{"formula": "α-tungsten diphosphide", "case": "at 1.5 GPa", "measured": "WP2 (C2/m) at ambient pressure: volume 14.60 Å³/atom (diffraction)", "xc": "PET-OMat-S (machine-learned potential)", "atomic volume [Å^3/atom]": 14.8}
{"formula": "Li3AsO4", "sg": "Pmn21", "xc": "PET-OMAD-S (machine-learned potential)", "atomic volume [Å^3/atom]": 10.6}
{"formula": "ordered chalcopyrite zinc tin phosphide", "xc": "PET-OMAD-S+D3(BJ) (machine-learned potential)", "atomic volume [Å^3/atom]": 21.6}
{"formula": "Ga2AlN3", "sg": "P3m1", "case": "-1.2% uniaxial strain along [11-20]", "xc": "LDA", "atomic volume [Å^3/atom]": 10.7}
{"formula": "Ru2B3", "sg": "P63/mmc", "case": "-0.5% biaxial strain in the (0001) plane", "measured": "unstrained Ru2B3 (P63/mmc): volume 9.36 Å³/atom (diffraction)", "xc": "LDA", "atomic volume [Å^3/atom]": 9.1}
{"formula": "AlB2-type niobium diboride", "case": "+2.4% biaxial strain in the (0001) plane", "xc": "optB88-vdW", "atomic volume [Å^3/atom]": 9.7}
{"formula": "hexagonal lanthana", "sg": "P-3m1", "case": "+0.8% biaxial strain in the (0001) plane", "measured": "unstrained La2O3 (Ia-3): volume 18.62 Å³/atom (diffraction)", "xc": "PET-OMAD-S (machine-learned potential)", "remark": "doubtful: it relaxed to a cell whose proportions differ from the given one's by over 8%", "atomic volume [Å^3/atom]": 16.0}
{"formula": "ordered W0.5Mo0.5", "sg": "Cmmm", "case": "+0.8% biaxial strain in the (100) plane", "xc": "EAM (force field)", "atomic volume [Å^3/atom]": 16.0}